DFT results

formula, symmetry, system, functional, remark, computed smallest direct gap [eV], lab value
PbSi4C5, #160, -2.4% biaxial strain in the (0001) plane, r²SCAN, -, 0.589, -
NaLaZr2O6, #44, -, HSE06@PBE, -, 5.829, -
6H-SiC, P63mc, -, PBE, -, 3.125, "SiC (3C, F-43m): smallest direct gap 5.8 eV (X5v-X1c critical point transition, assigned with band calculation, reflectivity)"
Ag5PS4Cl2, #38, -, HSE06, -, 2.856, -
GaBN2, Pmm2, at 4.5 GPa, PBE0@PBE, -, 4.635, -
cubic barium metatitanate, #221, +1% uniaxial strain along [110], PBEsol, -, 1.836, "unstrained BaTiO3 (Pm-3m): band gap 3.41 eV (thermal gap from high-temperature equilibrium conductivity (above 600 C), conductivity minimum vs PO2)"
titanium(IV) oxide, #154, -0.75% biaxial strain in the (0001) plane, PBEsol0, -, 5.884, "unstrained TiO2 (anatase, I41/amd): smallest direct gap 3.98 eV (experiment quoted from earlier work)"
ordered Mo0.5W0.5SSe, #156, -, r²SCAN+rVV10, -, 1.496, "Mo0.5W0.5SSe (alloy, P63/mmc): optical gap 1.74 eV (nanostructure, UV-Vis absorbance)"
CaPbHf2O6, #123, -, PBEsol, -, 3.426, -
LiScS2, #156, -, r²SCAN, -, 1.750, -
scandium orthotantalate, #4, +4.5% biaxial strain in the (100) plane, GW (G0W0 from PBE), -, 4.530, -
ordered CuAl0.5Ga0.5O2, #164, -, rSCAN, -, 2.629, -
ordered Ge0.5Si0.5O2, #65, -0.5% biaxial strain in the (100) plane, HSE06@PBE, -, 4.777, -
ordered Hf0.25Zr0.75O2, #25, "+3% biaxial strain in the (010) plane, other dimensions held", HSE06@PBE, -, 6.118, -
ordered In0.75Ga0.25P0.5As0.5, #8, -0.8% biaxial strain in the (010) plane, SCAN, -, 0.295, -
alpha-trisilicon tetranitride, -, -1% biaxial strain in the (11-20) plane, GFN1-xTB (tight binding), -, 4.767, "unstrained Si3N4 (P31c): optical gap 5.6 eV (powder, diffuse reflectance edge)"
K2TaSbO6, P4/mmm, -, HSE06@PBE, -, 3.008, -
orthorhombic magnesium silicon nitride, -, on the lattice of MnSiN2, PBE0, -, 6.861, "MgSiN2 (Pna21): smallest direct gap 6.35 eV (film, optical transmittance)"
Sr2AlNbO6, P4/mmm, +1.6% biaxial strain in the (001) plane, PBE0@PBE, -, 3.739, -
Sr2PbTiO6, #99, -, LAK, -, 2.041, -
Ba2TiSnO6, #123, -, PBEsol, -, 2.868, -
Pb2OF2, #12, on the lattice of Sn2OF2, r²SCAN+rVV10, -, 3.036, -
cubic Sr2ZnMoO6, -, "+2.25% biaxial strain in the (110) plane, other dimensions held", PBE0@PBE, -, 4.789, -
Y2AlN3, #164, at 10 GPa, HSE06@PBE, -, 2.450, -
ordered AlAs0.5Sb0.5, #160, +1% biaxial strain in the (11-20) plane, PBE0, -, 1.590, -
ordered PbSe0.5Te0.5, #12, -, rev-vdW-DF2, -, 0.847, "PbSe0.5Te0.5 (alloy, Fm-3m): band gap 0.3 eV (300 K, optical gap)"
NaCuSe, #129, -, WC, doubtful: the gap is so narrow that the bands may be crossed or inverted, 0.093, -
BaPbTi2O6, #123, on the lattice of SrPbTi2O6, r²SCAN, -, 1.886, -
hafnium(IV) oxide, #154, -, TPSS, -, 5.035, "HfO2 (monoclinic, P21/c): smallest direct gap 5.61 eV (powder, 300 K, diffuse reflectance)"
2H-elemental silicon, -, -, r²SCANh, -, 1.830, "Si (Fd-3m): smallest direct gap 3.43 eV (0 K, at zone centre)"
ordered LiTa0.5Nb0.5O3, #146, +2% uniaxial strain along [0001], HSE06@PBE, -, 5.458, -
ordered In0.5Al0.5N, #8, -1.2% biaxial strain in the (100) plane, HSE06@PBE, -, 2.382, "In0.5Al0.5N (alloy, wurtzite, P63mc): optical gap 2.56 eV (film, sputtered on sapphire, degenerate n-type 10^20-10^21 cm-3, Burstein-Moss shifted)"